First-principles data

| crystal | symmetry | system | theory | remark | result | experimental value |
|---|---|---|---|---|---|---|
| LuZrBi | P4/nmm | - | GGA-PBEsol | - | ρ_calc 10.59 g/cm3; average nearest-neighbor distance ⟨dNN⟩ 3.068 Å; lattice constant a 4.293 Å; length of lattice vector c 8.083 Å; average nearest-neighbor distance at the 5-coordinate Lu site 3.087 Å | - |
| manganese dichloride | P4/nbm, tetragonal | - | GGA-PBEsol | - | ρ_calc 3.409 g/cm3; average nearest-neighbor distance ⟨dNN⟩ 2.415 Å; lattice constant a 6.336 Å; length of lattice vector c 6.107 Å; average nearest-neighbor distance at the 3-coordinate Cl site 2.593 Å | MnCl2 (hexagonal, R-3m): density = 2.98 g/cm³ (298 K) |
| PbCdAu2S4 | Pmn21, orthorhombic | - | r²SCAN | - | ρ_calc 6.957 g/cm3; average nearest-neighbor distance ⟨dNN⟩ 2.422 Å; lattice constant a 7.330 Å; lattice parameter b 7.290 Å; length of lattice vector c 7.520 Å; average nearest-neighbor distance at the 4-coordinate Pb site 2.835 Å | - |
| SnSiC2 | R3m | - | r2SCAN+rVV10 | - | ρ_calc 5.269 g/cm3; average nearest-neighbor distance ⟨dNN⟩ 1.954 Å; lattice constant a 3.032 Å; length of lattice vector c 40.58 Å; average distance from the Sn site to its first coordination shell 2.378 Å | - |
| In2YAs3 | I4/mmm, tetragonal | - | r²SCAN | - | ρ_calc 6.308 g/cm3; average nearest-neighbor distance ⟨dNN⟩ 2.841 Å; lattice constant a 4.051 Å; length of lattice vector c 17.43 Å; average nearest-neighbor distance at the 6-coordinate In site 2.869 Å | - |
| Pd4HfScSi2 | Amm2, orthorhombic | - | r²SCAN | - | ρ_calc 9.247 g/cm3; average nearest-neighbor distance ⟨dNN⟩ 2.525 Å; lattice constant a 6.976 Å; lattice parameter b 3.740 Å; length of lattice vector c 9.710 Å; average nearest-neighbor distance at the 3-coordinate Pd site 2.475 Å | - |
| SrCuZnAs2 | C2 | - | r²SCAN | - | ρ_calc 5.931 g/cm3; average nearest-neighbor distance ⟨dNN⟩ 2.642 Å; lattice constant a 5.720 Å; lattice parameter b 17.09 Å; length of lattice vector c 6.910 Å; angle β between the conventional lattice vectors a and c 114.3 deg | - |
| BiGa2AlN4 | Ama2 | - | HSE | - | ρ_calc 6.882 g/cm3; average nearest-neighbor distance ⟨dNN⟩ 1.987 Å; lattice constant a 6.713 Å; lattice parameter b 6.699 Å; length of lattice vector c 9.260 Å | - |
| Al2Ga3N3As2 | Cm, monoclinic | - | r²SCAN | - | ρ_calc 5.079 g/cm3; average nearest-neighbor distance ⟨dNN⟩ 2.042 Å; lattice constant a 18.05 Å; lattice parameter b 3.482 Å; length of lattice vector c 4.906 Å; angle β between the conventional lattice vectors a and c 105.1 deg | - |
| Cu4TaMg | F-43m, cubic | (001)-plane biaxial strain: +1.5% | r²SCAN | - | ρ_calc 9.233 g/cm3; average nearest-neighbor distance ⟨dNN⟩ 2.563 Å; shortest Ta nearest-neighbour distance 2.828 Å; longest Ta–neighbour distance in the first coordination sphere 2.994 Å; lattice strain Δd/d0 of the (001) planes -1.500 % | - |
| manganese(II) telluride | P63/mmc, hexagonal | - | GGA-PBEsol | not the ground state; doubtful | ρ_calc 7.303 g/cm3; length of lattice vector c 5.635 Å | a = 4.116, c = 6.661 Å (polycrystal, 4 K, neutron powder diffraction); MnTe (hexagonal, P63/mmc): density = 6 g/cm³ (298 K) |
| Ga3Te2Se2 | C2/m | - | r²SCAN | - | ρ_calc 6.095 g/cm3; average nearest-neighbor distance ⟨dNN⟩ 2.610 Å; lattice constant a 12.83 Å; lattice parameter b 3.905 Å; length of lattice vector c 6.839 Å; angle β between the conventional lattice vectors a and c 98.33 deg | - |